{"compound": "Ba4SnSiO8", "space_group": "Pm", "method": "r2SCAN+rVV10", "remark": "doubtful", "hole eff. mass (directional harmonic avg.) [m₀]": 4.644}
{"compound": "K4SnGeSe2Te2", "space_group": "Pm", "method": "PBEsol", "average electron effective mass [m₀]": 0.34}
{"compound": "KLi2As", "space_group": "R-3m", "method": "r2SCAN", "ρ [g/cc]": 2.258, "avg. NN distance rNN [Å]": 2.716, "unit-cell parameter a [Å]": 4.417, "cell parameter along the c axis [Å]": 16.70, "⟨dNN⟩ (K site, 2-fold coordination) [Å]": 3.140}
{"compound": "Na2TaBiO6", "space_group": "R3", "system": "biaxial ε∥ = +0.8%, (0001) plane", "method": "PET-OMat-S (machine-learned potential)", "V/N [Å³/atom]": 13.0}
{"compound": "NaLi2Se8S", "space_group": "Imm2", "method": "r2SCAN", "DOS within ~0.4 eV of EF [states/eV per atom]": 0.280, "frequency of the highest optical mode at Γ in the computed cell [1/cm]": 407.5}
{"compound": "FeTe", "space_group": "P63/mmc", "method": "SevenNet-0 (machine-learned potential)", "V/N [Å³/atom]": 18.3, "measured": "volume = 17.67 Å³/atom (diffraction)"}
{"compound": "K2CuIrH6", "space_group": "P-3m1", "system": "biaxial ε∥ = -0.5%, (0001) plane", "method": "HSE06", "unit-cell parameter a [Å]": 5.705, "cell parameter along the c axis [Å]": 4.993, "ρ [g/cc]": 4.012, "avg. NN distance rNN [Å]": 1.953, "minimum distance from Ir to its nearest neighbors [Å]": 1.681, "first-shell Ir bond distance (max.) [Å]": 1.681}
{"compound": "C54 TiGe2", "space_group": "Fddd", "system": "+2% biaxial strain in the (100) plane, other dimensions held", "method": "PBEsol", "minimum optical phonon frequency ω_min at the Γ point (imaginary modes negative) [1/cm]": 90.17}
{"compound": "LaHfCu2", "space_group": "P4/mmm", "method": "HSE06", "DOS within ~0.2 eV of EF [states/eV per atom]": 0.814, "Fermi velocity averaged over the Fermi surface [10⁵ m/s]": 4.376}
{"compound": "MoCuAl4", "space_group": "R-3m", "method": "HSE12", "DOS within ~0.2 eV of EF [states/eV per atom]": 0.344}
{"compound": "K3LaTb2S6", "space_group": "C2/m", "method": "PBEsol", "ρ [g/cc]": 4.043, "avg. NN distance rNN [Å]": 2.857, "unit-cell parameter a [Å]": 7.087, "b-axis length [Å]": 12.28, "cell parameter along the c axis [Å]": 7.614, "β (conventional cell) [deg]": 108.1}
{"compound": "Sc2Ga3N5", "space_group": "Imm2", "method": "optB88-vdW", "remark": "doubtful: it includes the strain energy of another functional's geometry", "E_form [eV atom⁻¹]": -1.05}